DFT results

When SrTiSi2O7 (Cmcm, no. 63) is calculated with HSE06, the calculated smallest direct band-gap energy Eg,dir is 5.82 eV.
We ran HSE06 on BaAlSiH (P3m1, no. 156) and found that its calculated smallest direct band-gap energy Eg,dir is 1.64 eV and its calculated fundamental gap including spin–orbit effects is 1.18 eV.
We ran HSE06 on BiAuO2 (P21/m, no. 11) and found that its calculated smallest direct band-gap energy Eg,dir is 2.67 eV, its calculated fundamental gap including spin–orbit effects is 1.74 eV and its mass per unit volume is 10.18 g/cm³.
When PbMgCdO4 (P4122, no. 91) is calculated with HSE06, the calculated smallest direct band-gap energy Eg,dir is 2.14 eV.
When Y6TeO12 (R-3, no. 148) is calculated with HSE06, the calculated smallest direct band-gap energy Eg,dir is 4.92 eV.
We ran HSE06 on Y3AlO6 (R-3, no. 148) and found that its calculated smallest direct band-gap energy Eg,dir is 6.41 eV, its calculated fundamental gap including spin–orbit effects is 6.40 eV, its mass per unit volume is 4.99 g/cm³ and its signed distance to the hull of all other phases (positive above) is 55 meV atom⁻¹.
When MgZnTi2O6 (R3) is calculated with HSE06, the calculated smallest direct band-gap energy Eg,dir is 5.04 eV.
When Ba3Lu4O9 (R3) is calculated with HSE06, the calculated smallest direct band-gap energy Eg,dir is 4.99 eV and the calculated fundamental gap including spin–orbit effects is 4.96 eV. Measurements on it find a band gap of 5.64 eV (powder, diffuse reflectance).
When ordered BeSn0.5Si0.5As2 (I-4, no. 82) is calculated with r²SCAN+rVV10, the calculated smallest direct band-gap energy Eg,dir is 1.34 eV.
We ran HSE06 on α-scandium oxyhydroxide and found that its calculated smallest direct band-gap energy Eg,dir is 6.62 eV.
When alpha-gallium oxide (R-3c, no. 167) is calculated with HSE06, the calculated smallest direct band-gap energy Eg,dir is 4.87 eV. When Ga2O3 (R-3c) is measured, the smallest direct gap is 5.3 eV (α (corundum)).
We ran HSE06 on Zn2Sn2As3N (C2, no. 5) and found that its calculated smallest direct band-gap energy Eg,dir is 0.28 eV and its calculated fundamental gap including spin–orbit effects is 0.25 eV.
We ran HSE06 on cuspidine-type Gd4Ga2O9 and found that its calculated smallest direct band-gap energy Eg,dir is 5.23 eV.
We ran HSE06 on Al2GeTe (P-3m1, no. 164) and found that its calculated smallest direct band-gap energy Eg,dir is 1.74 eV.
When K3IrO4 (I4/mmm, no. 139) is calculated with r2SCAN, the calculated smallest direct band-gap energy Eg,dir is 0.34 eV and the calculated fundamental gap including spin–orbit effects is 0.23 eV.
We ran HSE06 on La3GaO6 (Cmc21, no. 36) and found that its calculated smallest direct band-gap energy Eg,dir is 5.62 eV and its calculated fundamental gap including spin–orbit effects is 5.47 eV.
When CdGa4Sb4Se (R3m, no. 160) is calculated with HSE06, the calculated smallest direct band-gap energy Eg,dir is 0.71 eV and the calculated fundamental gap including spin–orbit effects is 0.48 eV.
When SrAlSiN3 (Cc, no. 9) is calculated with HSE06, the calculated smallest direct band-gap energy Eg,dir is 4.74 eV and the calculated fundamental gap including spin–orbit effects is 4.59 eV.
We ran HSE06 on lithium aluminum telluride (LiAlTe2) (Pna21, no. 33) and found that its calculated smallest direct band-gap energy Eg,dir is 3.30 eV, its calculated fundamental gap including spin–orbit effects is 2.87 eV, its mass per unit volume is 3.98 g/cm³ and its signed distance to the hull of all other phases (positive above) is -52 meV atom⁻¹.
When Sb2SiTe4 (R-3m, no. 166) is calculated with HSE06, the calculated smallest direct band-gap energy Eg,dir is 0.45 eV and the calculated fundamental gap including spin–orbit effects is 0.10 eV.
We ran HSE06 on CuGaSeS (I212121) and found that its calculated smallest direct band-gap energy Eg,dir is 1.79 eV. Experimentally, CuGaSeS (I-42d) has a band gap of 2.08 eV (experimental value quoted from Samanta).
When NaSmTe2 (R-3m, no. 166) is calculated with HSE06 (remark: 4f levels left out), the calculated smallest direct band-gap energy Eg,dir is 2.85 eV and the calculated fundamental gap including spin–orbit effects is 1.49 eV.
We ran HSE06 on Tm3Cu3Sb4 (I-43d, no. 220) (remark: 4f levels left out) and found that its calculated smallest direct band-gap energy Eg,dir is 0.74 eV and its calculated fundamental gap including spin–orbit effects is 0.58 eV.
We ran HSE06 on Cs2MgTe2 (Ibam, no. 72) and found that its calculated smallest direct band-gap energy Eg,dir is 3.26 eV and its calculated fundamental gap including spin–orbit effects is 2.97 eV.
We ran HSE06+D3 on Ge2Sb2Te4S (P-3m1, no. 164) and found that its calculated smallest direct band-gap energy Eg,dir is 0.23 eV, its calculated fundamental gap including spin–orbit effects is 0.08 eV, its mass per unit volume is 6.46 g/cm³ and its signed distance to the hull of all other phases (positive above) is 50 meV atom⁻¹.
When SrMgH4 (Cmc21, no. 36) is calculated with HSE06, the calculated smallest direct band-gap energy Eg,dir is 4.25 eV.
We ran r2SCAN on K2NaFeO3 (P-1) and found that its calculated smallest direct band-gap energy Eg,dir is 2.32 eV.
We ran HSE06 on K4TeO5 (P42/mnm) and found that its calculated smallest direct band-gap energy Eg,dir is 3.67 eV, its calculated fundamental gap including spin–orbit effects is 3.66 eV, its mass per unit volume is 3.32 g/cm³ and its signed distance to the hull of all other phases (positive above) is 9 meV atom⁻¹.
We ran HSE06 on Sr2CaTi3O9 (P4/mmm, no. 123) and found that its calculated smallest direct band-gap energy Eg,dir is 3.78 eV and its calculated fundamental gap including spin–orbit effects is 3.34 eV.
We ran HSE06 on Sr2PO3N (Pnma, no. 62) and found that its calculated smallest direct band-gap energy Eg,dir is 5.26 eV and its calculated fundamental gap including spin–orbit effects is 5.25 eV.
We ran HSE06 on CaSbS2Br (C2/m) and found that its calculated smallest direct band-gap energy Eg,dir is 2.39 eV.
When ordered GeTe0.75S0.25 (R3m, no. 160) is calculated with HSE06, the calculated smallest direct band-gap energy Eg,dir is 0.35 eV and the calculated fundamental gap including spin–orbit effects is 0.31 eV.